Within vdW-DF-C09, NiCoSi (P4/nmm, No. 129) (lattice parameters set to RuCoSi values) is found to have a net magnetic moment μ of 0.02 μ_B/atom. Ru3MoN2 (P3m1, No. 156) (lattice parameters set to Ta3MoN2 values) was studied in HSE06 hybrid DFT, where its calculated electronic band gap equals 0.00 eV. TaSi5CGe5 (P3m1, No. 156) was studied in GFN1-xTB (tight binding), where its mean atomic volume equals 20.1 Å³ per atom. PbTiSe3 (Amm2, No. 38) was studied in r2SCAN meta-GGA, where its mean atomic volume equals 27.3 Å³ per atom. Within B1WC, C20H18 (C2, No. 5) (+2.4% (001) biaxial strain) is found to have a calculated direct band gap of 4.247 eV. RbK4CuAs2 (R-3m, No. 166) was studied in HSE06 hybrid DFT, where its mean atomic volume equals 32.1 Å³ per atom. Ba3ScPt4 (P4/mmm) was studied in r2SCAN meta-GGA, where its softest optical mode frequency at q = 0 (negative if unstable) equals 25.80 1/cm. oxygen (P42/mnm, No. 136) was studied in HSE06+D3 (remark: doubtful: two programs disagree under rVV10), where its mean atomic volume equals 19.1 Å³ per atom. 2H-germanium carbide was studied in GAM, where its heat of formation equals 0.50 eV/atom. BaCuZn2 (R-3m, No. 166) was studied in vdW-DF-C09, where its mean atomic volume equals 22.4 Å³ per atom. CaPb2S3 (I4/mmm) was studied in SevenNet-l3i5 (machine-learned potential), where its mean atomic volume equals 26.0 Å³ per atom. NpPt (Cmcm, No. 63) was studied in HSE06 hybrid DFT, where its calculated electronic band gap equals 0.00 eV. Within r2SCAN meta-GGA, RuCo3Ni3 (R3m, No. 160) (+2.25% (0001) biaxial strain) is found to have a unit-cell edge length a of 2.584 Å, a lattice constant c of 42.28 Å, a calculated density of 9.251 g/cm^3, a mean nearest-neighbour distance of 2.482 Å, a smallest first-neighbour distance of nickel of 2.462 Å and a distance from Ni to its farthest first-shell neighbor of 2.584 Å. Within DFT (PBEsol), ZnSb2O6 (C2/m) (at 10 GPa) (remark: doubtful) is found to have an orientationally averaged effective hole mass (harmonic average) of 1.220 mₑ. Within DFT (PBEsol), Zr2Sn (P4/nmm, No. 129) is found to have a bulk modulus B of 111 GPa. Sc2AgZn (Pmma, No. 51) (under biaxial strain of +1.5% in the (001) plane, other dimensions fixed) was studied in r2SCAN meta-GGA, where its mean nearest-neighbour distance equals 2.915 Å, its smallest first-neighbour distance of zinc equals 2.882 Å and its distance from Zn to its farthest first-shell neighbor equals 3.445 Å. Within r2SCAN meta-GGA, Sr2CaNbO6 (C2/m, No. 12) is found to have a heat of formation of -2.99 eV/atom. ordered BiAlTe1.5S1.5 (Pm, No. 6) was studied in HSE06+D3, where its calculated electronic band gap equals 0.94 eV. Within r2SCAN meta-GGA, ZrTaNi2Au2Al2 (P3m1) is found to have a reflectance (589 nm) of 47.94 %, a refractive index at 589 nm of 4.191, an imaginary part of the refractive index at 589 nm of 2.292, a refractive index at 193 nm of 1.772 and an imaginary part of the refractive index at 193 nm of 2.168. Within r²SCAN+rVV10, ruthenium(III) iodide (P-31m, No. 162) is found to have a bulk modulus B of 17 GPa. Within r2SCAN meta-GGA, Fe6In2SnPb3 (Imm2, No. 44) (under 6 GPa pressure) (remark: not the ground state) is found to have a unit-cell edge length a of 5.286 Å, a b of 9.017 Å, a lattice constant c of 9.163 Å, a calculated density of 9.923 g/cm^3, a mean nearest-neighbour distance of 2.645 Å and a smallest first-neighbour distance of indium of 2.643 Å. Within DFT (PBEsol), Bi3O4At (P4/mmm, No. 123) is found to have a mean atomic volume of 19.2 Å³ per atom. Within r²SCAN+D3(BJ), ordered WS1.5Se0.5 (R3m, No. 160) (R3m chemical order, 5% hetero-pairs) is found to have a calculated density of 8.085 g/cm^3, a mean nearest-neighbour distance of 2.426 Å, a unit-cell edge length a of 3.200 Å and a lattice constant c of 75.41 Å. NaGaTe2 (P-4m2, No. 115) (+0.5% (001) biaxial strain) was studied in HSE06 hybrid DFT, where its energy at which optical absorption first reaches 10 per micrometre equals 3.009 eV, its reflectance (589 nm) equals 20.52 %, its refractive index at 589 nm equals 2.641, its imaginary part of the refractive index at 589 nm equals 0.186, its refractive index at 193 nm equals 2.106 and its imaginary part of the refractive index at 193 nm equals 1.938. CdSnCl6 (P312, No. 149) was studied in r2SCAN meta-GGA, where its softest optical mode frequency at q = 0 (negative if unstable) equals 58.71 1/cm. Within r2SCAN meta-GGA, MgZrNi2 (P42/mmc, No. 131) is found to have a heat of formation of -0.25 eV/atom. CoNiCu (P3m1) was studied in DFT-LDA, where its net magnetic moment μ equals 0.69 μ_B/atom. Within vdW-DF2, Ag5FCl4 (I4/mmm, No. 139) (+1.2% (001) biaxial strain) is found to have a calculated electronic band gap of 0.60 eV. Within PBEsol+DMFT, ScRhPtSn (I-4m2) (+4.5% biaxial strain in the (110) plane) is found to have a calculated electronic band gap of 0.00 eV. Within mBEEF, WRh3 (Pm-3m, No. 221) is found to have a mean atomic volume of 13.8 Å³ per atom. Measurements on WRh3 (P63/mmc) find a volume of 14.00 Å³/atom (diffraction). Within PBEsol+D3(BJ), Mg2Y6N (Fm-3m) (-0.8% biaxial strain in the (001) plane) is found to have a mean atomic volume of 24.5 Å³ per atom. Within revPBE0, C7H10O5 (P1, No. 1) (under 3 GPa pressure) is found to have a calculated direct band gap of 7.430 eV.